CrZn5(151) surface (Cmmm)
functional: DFT (r2SCAN)
surface energy: 1.05 J/m²

ScTaC (Pmmn)
functional: isotropic Eliashberg theory in r2SCAN
superconducting Tc within the isotropic approximation to Eliashberg theory: 0.0 K

Y4Ge3(321) surface (I-43d)
functional: DFT (r2SCAN)
surface energy: 1.30 J/m²

Ta2Al4C5 (R-3m)
functional: isotropic Eliashberg theory in r2SCAN
superconducting Tc within the isotropic approximation to Eliashberg theory: 8.0 K

Ag2CuMnO4 (C2/m), temperature: 300, grain: 20
functional: Boltzmann equation in r2SCAN+U
average frequency-normalised phonon broadening at 300 K from r2SCAN+U Boltzmann transport calculations: 1.09 %
proportion of κ_lat due to intermode phonon tunnelling at 300 K (Boltzmann transport, r²SCAN+U): 0.98 %

Ba6SnO2(11-2) surface (C2/m)
functional: r2SCAN+rVV10
surface energy: 0.38 J/m²

fcc indium
functional: r2SCAN+rVV10
magnetization M: 0.00 μB per atom

Zr3GeO (Cmcm)
functional: DFT (r2SCAN)
intrinsic London penetration depth from r²SCAN, with any correction for spin-orbit coupling: 76 nm
r2SCAN superconducting coherence length in the clean limit, including any spin-orbit correction: 3912 nm
λ × mean-squared phonon energy from r2SCAN (SOC correction included, if any): 257 meV²
r2SCAN logarithmically averaged phonon energy ħω_log, with the spin-orbit coupling correction if any: 21.0 meV

SrWN3 (P2_1/c)
functional: r2SCAN+rVV10
V/N: 14.6 Å^3/atom

Li3Cr2VO6 (C2/m)
functional: r2SCAN+U
crystal density: 4.27 g/cm3
ΔE vs. competing phases: 2 meV per atom

Sb3O4F (Pc), ISPIN = 1
functional: DFT (r2SCAN)
V/N: 16.8 Å^3/atom

SrAg2SiS4 (I222)
functional: DFT (r2SCAN)
crystal density: 4.34 g/cm3
ΔE vs. competing phases: -16 meV per atom
cohesive energy: 4.01 eV atom⁻¹
measured: SrAg2SiS4 (tetragonal, I-42m): density = 4.379 g/cm³ (X-ray density)

Cu2Al2Te3S (C2)
functional: DFT (r2SCAN)
phononic thermal conductivity κph parallel to the crystallographic a axis at 300 K from the BTE at the r2SCAN level: 7.54 W m-1 K-1
component of the lattice thermal conductivity tensor along b at 300 K (DFT-r2SCAN, BTE): 6.27 W m-1 K-1
c-axis lattice thermal conductivity at 300 K from the Boltzmann transport equation with r2SCAN: 6.99 W m-1 K-1
phonon mean free path at which the normalized cumulative κL reaches 0.5 (BTE with r2SCAN, T = 300 K): 168.1 nm
Tr(κL)/3 of the isotopically pure material at 300 K (BTE, r2SCAN functional): 7.07 W m-1 K-1
τ_4ph⁻¹/τ_tot⁻¹ for heat-carrying modes (r2SCAN-BTE, T = 300 K): 11.8 %

CeTh2S3 (P-3m1)
functional: DFT (r2SCAN)
largest atom-resolved magnetic moment: 0.97 μ_B
magnetic polarization J: 0.00 T
absolute value of the spin polarization at EF: 0.00 %
energy gain of the FM state over the most stable alternative spin configuration: -7 meV per magnetic atom

Bi2In2Te5 (P-3m1)
functional: r2SCAN+rVV10
shear modulus of elasticity: 15 GPa
E-modulus: 40 GPa

cubic cobalt monoxide (Fm-3m)
functional: DFT (r2SCAN)
V/N: 9.5 Å^3/atom
measured: volume = 9.68 Å³/atom (diffraction)